Computed values

| Compound | Symmetry | System | lab value | Theory | Remark | Result |
|---|---|---|---|---|---|---|
| triclinic Al18Zn7Mo9MgGe | P1 | - | - | r2SCAN | - | theoretical density 5.95 g/cc; cohesive energy 3.92 eV per atom; DOS at EF 0.154 per eV per atom |
| orthorhombic Ga3ScO6 | Pna21 | - | - | r2SCAN | - | theoretical density 5.41 g/cc; energy relative to the most stable decomposition products 23 meV/atom; cohesive energy 5.47 eV per atom |
| orthorhombic Tc3C2 | Cmcm | - | - | r2SCAN | - | net spin moment 0.00 μB per atom |
| orthorhombic RhMnGe | Ima2 | - | - | r2SCAN | - | theoretical density 8.68 g/cc; energy relative to the most stable decomposition products -81 meV/atom; cohesive energy 4.71 eV per atom; DOS at EF 0.37 per eV per atom |
| Ta3VO | Cm | - | - | r2SCAN | - | enthalpy of formation -0.83 eV per atom |
| trigonal Zr21Si6C6N22 | P-3m1 | - | - | PBEsol | - | shear modulus 175 GPa; E-modulus 427 GPa |
| orthorhombic PoTe2 | Pnnm | - | - | r²SCAN+rVV10 | - | enthalpy of formation 0.02 eV per atom |
| orthorhombic SnCoHo (101) surface | Pnma | - | - | r2SCAN | on (101), nearest to Co | r2SCAN final-state (FS) energy of CH4 split into neighbouring adsorbates -0.18 eV |
| orthorhombic GaFe2B2 | Pmmn | - | - | r2SCAN | - | average volume per atom 9.4 Å³ per atom |
| triclinic BiSbF8 | P-1 | - | - | HSE06 | - | theoretical minimum direct energy gap 6.13 eV; theoretical Eg (with SOC) 5.54 eV; theoretical density 4.87 g/cc; energy relative to the most stable decomposition products -54 meV/atom |
| LaNi5 | P6/mmm | - | bulk modulus 137.4 GPa (ultrasound) | LDA | - | bulk modulus 167 GPa |
| orthorhombic GaPt4Ce | Cmmm | - | - | r2SCAN | the magnetic order is undecided | maximum local moment m_max 0.88 Bohr magnetons; μ0M 0.10 T; spin polarization ratio at the Fermi energy (absolute value) 50 % |
| orthorhombic Al3AsS3 | Cmc21 | - | - | r²SCAN+rVV10 | - | enthalpy of formation -1.04 eV per atom |
| Cd30SnSe22S10 | Cm | - | - | r²SCAN+rVV10 | - | bulk modulus 51 GPa |
| orthorhombic Sc2LiNaTe4 | Cccm | - | - | r²SCAN+rVV10 | - | net spin moment 0.00 μB per atom |
| rhombohedral Cu2Ni3O8Te2 | R-3m | - | - | r²SCAN+U | - | net spin moment 0.00 μB per atom |
| orthorhombic RuMo5V6 | Immm | - | - | r2SCAN | - | bulk modulus 245 GPa |
| tetragonal PdIr3Si2 (110) surface | P-4m2 | - | - | r2SCAN | - | surface energy γ 2.23 J/m2 |
| ReBeCN | P63mc | - | - | DD-r²SCANH with spin-orbit coupling | - | theoretical energy gap 0.79 eV |
| monoclinic V3Si5As | C2 | - | - | r²SCAN+rVV10 | - | shear modulus 157 GPa; E-modulus 365 GPa |
| triclinic Bi7La8IO32 | P1 | ISPIN = 1 | - | r2SCAN | - | enthalpy of formation -2.11 eV per atom |
| normal spinel SnMg2O4 (110) surface | - | - | - | r2SCAN | - | surface energy γ 1.68 J/m2 |
| CrB-type CaSi | Cmcm | (010) surface | - | r2SCAN | - | Ead (intact N2, r2SCAN) -0.34 eV |
| Pt50SnBi | R-3 | - | - | r2SCAN | - | theoretical density 20.73 g/cc; energy relative to the most stable decomposition products 21 meV/atom; cohesive energy 5.59 eV per atom; DOS at EF 1.64 per eV per atom |
| monoclinic PdCu24Dy4Na3O32 | Cm | - | - | r²SCANh | 4f levels left out | band gap calculated with the r2SCANh hybrid functional 0.78 eV |
| orthorhombic PdSr3O4 | Pmmm | - | - | HSE06 | - | theoretical energy gap 1.97 eV |
| rhombohedral Th3Sc2N6 | R-3c | - | - | r2SCAN | - | average volume per atom 14.4 Å³ per atom |
| orthorhombic Sc2CaO4 (130) surface | Cmcm | - | - | r2SCAN | on (130), C next to Sc, H to O | r2SCAN final-state (FS) energy of CH4 split into neighbouring adsorbates 0.80 eV |
| orthorhombic AmF2 | Pnma | - | - | r2SCAN | - | net spin moment 0.00 μB per atom |
| CdZnSeS | P3m1 | - | - | r2SCAN | - | theoretical density 4.99 g/cc; energy relative to the most stable decomposition products 41 meV/atom; cohesive energy 2.84 eV per atom |
| tetragonal Be2SeS | I-42d | - | - | HSE06 | - | average volume per atom 15.6 Å³ per atom |
| tetragonal Sn4HfO6 | P-421c | - | - | r2SCAN | - | net spin moment 0.00 μB per atom |